DFT results

formula & symmetry & theory & remark & net spin moment [μB per atom] & measured \\
\hline
WFe$_3$P$_2$ & P2$_1$/m & r2SCAN & - & 0.00 & - \\
Cs$_4$NaPbNS$_3$ & Cmcm & r2SCAN & the magnetic order is undecided & 0.00 & - \\
ScSe$_2$ & C2/m & r2SCAN & - & 0.00 & - \\
TaCO$_4$ & R$\bar{3}$ & r²SCAN+rVV10 & - & 0.00 & - \\
CaAlSn$_5$ & P3 & r2SCAN & - & 0.00 & - \\
KIrO$_4$ & I4$_1$/amd & r2SCAN & - & 0.00 & - \\
CaLa$_3$Mg$_5$ & P$\bar{6}$m2 & r2SCAN & the magnetic order is undecided & 0.06 & - \\
Cu3Au-type CrPt$_3$ & - & r2SCAN & the magnetic order is undecided & 0.00 & saturation moment per atom = 0.63 μB (spontaneous magnetization) \\
Pt$_3$Zn$_5$Sn$_2$ & I$\bar{4}$3m & r2SCAN & - & 0.00 & - \\
CuCo2O4 & I41/amd & HSE06 & - & 0.00 & - \\
Mn$_3$RuSi & P2$_1$2$_1$2$_1$ & r2SCAN & - & 0.00 & - \\
Mn$_4$AlSnGe & C2/m & r2SCAN & the magnetic order is undecided & 0.00 & - \\